We ran DFT (LDA) on MnP-type NiSi (Pnma) (-2% biaxial strain in the (001) plane) (remark: doubtful) and found that its ΔE vs. the undeformed cell is 10.50 meV/atom.
When trigonal Al3InN2As2 (P3m1, no. 156) (P3m1 order with 22% unlike pairs) is calculated with CHGNet 0.3.0 (machine-learned potential) (remark: doubtful: it relaxed to a cell whose proportions differ from the given one's by over 8%), the V/N is 18 Å³/atom.
We ran HSE06@PBE on monoclinic Mg3Cd3Zn2S8 (C2/m, no. 12) (at 4.5 GPa) and found that its calculated band gap Eg is 1.7 eV.
We ran r2SCAN+D3(BJ) on orthorhombic Sb2Se3 (Pnma) (-2.25% biaxial strain in the (100) plane, other dimensions held) and found that its mean distance to the closest neighbouring atom is 2.653 angstrom, its shortest Sb–neighbor distance in the first coordination shell is 2.610 angstrom and its distance from Sb to its farthest first-shell neighbor is 2.985 angstrom.
We ran DFT (r2SCAN) on trigonal KPtS6I (P312, no. 149) (-1.5% biaxial strain in the (10-10) plane) and found that its calculated band gap Eg is 0.3 eV.
When trigonal Cu2ZrP2 (P-3m1, no. 164) (+2.4% uniaxial strain along [0001]) is calculated with DFT (PBEsol), the lattice constant a is 3.746 angstrom, the lattice constant c is 6.230 angstrom, the density is 6.146 g cm⁻³, the mean distance to the closest neighbouring atom is 2.351 angstrom, the shortest Cu–neighbor distance in the first coordination shell is 2.270 angstrom and the distance from Cu to its farthest first-shell neighbor is 2.400 angstrom.
We ran HSE03 on tetragonal Ca2FeTaO6 (P4/mmm, no. 123) and found that its maximum local spin moment is 4.252 Bohr magnetons.
We ran r2SCAN+rVV10 on orthorhombic Pd3AlPb2I2 (Imm2, no. 44) (remark: doubtful: the k-mesh, or the interpolation on it, may be too coarse) and found that its DOS within ~0.2 eV of EF is 0.319 states/eV per atom.
When TiNiGeSi (Pmn21) is calculated with DFT (PBEsol), the density is 6.407 g cm⁻³, the mean distance to the closest neighbouring atom is 2.409 angstrom, the lattice constant a is 3.838 angstrom, the b is 5.561 angstrom, the lattice constant c is 5.033 angstrom and the average distance from the Ti site to its 10 nearest neighbors is 2.726 angstrom.
We ran PET-OMat-S (machine-learned potential) on rhombohedral LiAlSe2 (R3m, no. 160) (remark: without LO-TO splitting) and found that its top zone-centre optical mode is 455 1/cm.
We ran AM05 on rhombohedral Co4GeSi3 (R3, no. 146) (at 4.5 GPa) and found that its calculated band gap Eg is 0.0 eV.
When orthorhombic YSc2InN4 (Pmm2, no. 25) (+1% biaxial strain in the (001) plane) is calculated with rSCAN, the hole effective mass (harmonic mean over directions) is 0.395 m0, the ΔE vs. the undeformed cell is 2.980 meV/atom and the mean in-plane stress (negative in compression) is 4.153 GPa.
We ran rev-vdW-DF2 on trigonal WMoSTe3 (P3m1, no. 156) (+2% uniaxial strain along [11-20]) and found that its CBM effective mass is 0.57 m0.
When B-Nb2O5 (C2/c, no. 15) is calculated with DFT (PBE), the calculated band gap Eg is 2.5 eV. Experimentally, Nb2O5 (phase not stated) has a band gap of 3.4 eV (n-type).
When orthorhombic SnGeO4 (Pmn21, no. 31) (+1.12% shear strain between [001] and [100]) is calculated with DFT (PBE), the ΔE vs. the undeformed cell is 0.401 meV/atom and the shear stress σs is 1.026 GPa.
When CaCu5-type LaCu5 is calculated with DFT (PBEsol), the formation enthalpy is -0.1 eV/atom. Measurements on it find a formation enthalpy of -75.7 kJ/mol (298 K).
We ran DFT (PBEsol) on monoclinic MgZn2O3 (C2/m, no. 12) (-0.75% biaxial strain in the (001) plane) and found that its distance from O to its farthest first-shell neighbor is 2.133 angstrom and its strain perpendicular to the (001) plane is 0.530 %.
When tetragonal Ag3Cu3N2 (P-4m2, no. 115) (+1.5% uniaxial strain along [110]) is calculated with DFT (PBE), the calculated direct gap Eg,dir is 0.548 eV.
When NbTaSi2 (Pmm2) is calculated with DFT (r2SCAN) (remark: doubtful: it includes the strain energy of another functional's geometry), the formation enthalpy is -0.3 eV/atom.
When Sn4SSe3 (Pmmm) is calculated with r2SCAN+rVV10, the calculated band gap Eg is 0.0 eV. Measurements on Sn4SSe3 (alloy, Pnma) find a band gap of 0.94 eV (300 K).
When monoclinic TiMoTe4 (P2/m, no. 10) is calculated with SevenNet-0 (machine-learned potential) (remark: doubtful: it includes the strain energy of another functional's geometry), the formation enthalpy is -0.5 eV/atom.
When tetragonal Mg2PdZn (P4/mmm, no. 123) (+1% uniaxial strain along [001], other dimensions held) is calculated with DFT (PBEsol), the mean distance to the closest neighbouring atom is 2.751 angstrom, the shortest Pd–neighbor distance in the first coordination shell is 2.725 angstrom and the distance from Pd to its farthest first-shell neighbor is 2.725 angstrom.
When trigonal PtSb2 (P-3m1, no. 164) is calculated with DFT (LDA), the lowest zone-center optical phonon frequency (negative if imaginary) is 115.7 1/cm.
When InGa6AlN8 (Pm) (+1% biaxial strain in the (010) plane, other dimensions held) is calculated with HSE06@PBE, the calculated direct gap Eg,dir is 2.545 eV.
When cubic NiHfF6 (Fm-3m, no. 225) is calculated with DFT (PBE), the maximum local spin moment is 1.709 Bohr magnetons.
When tetragonal HfSn3O8 (I-42m, no. 121) (at 10 GPa) is calculated with r2SCAN+rVV10, the CBM effective mass is 0.27 m0.
When orthorhombic Cs2Pb2Br5I (Cmmm, no. 65) is calculated with DFT (PBEsol), the distance from I to its farthest first-shell neighbor is 3.132 angstrom.
We ran DFT (LDA) on CuAu-ordered AlGaAs2 (P-4m2, no. 115) (+3% biaxial strain in the (110) plane) and found that its calculated direct gap Eg,dir is 0.257 eV.
When tetragonal Fe2Pt3Ni3 (P-4m2, no. 115) (-3% biaxial strain in the (001) plane) is calculated with DFT (PBEsol), the V/N is 12 Å³/atom.
When rutile-type ZrO2 (+2.4% biaxial strain in the (100) plane, other dimensions held) is calculated with DFT (PBE), the calculated direct gap Eg,dir is 3.407 eV. When unstrained ZrO2 (monoclinic, P21/c) is measured, the smallest direct gap is 5.3 eV (electron energy loss spectroscopy).
When rhombohedral CuAuZn2Ge2 (R3m, no. 160) is calculated with PET-OMat-S (machine-learned potential), the lowest zone-center optical phonon frequency (negative if imaginary) is 36.31 1/cm.
When trigonal HfNbCN (P3m1, no. 156) (on the lattice of VNbCN) is calculated with DFT (PBE), the ρλ figure of merit for basal-plane transport is 25.06 10⁻¹⁶ Ω m² and the c-axis resistivity–mean free path product is 14.15 10⁻¹⁶ Ω m².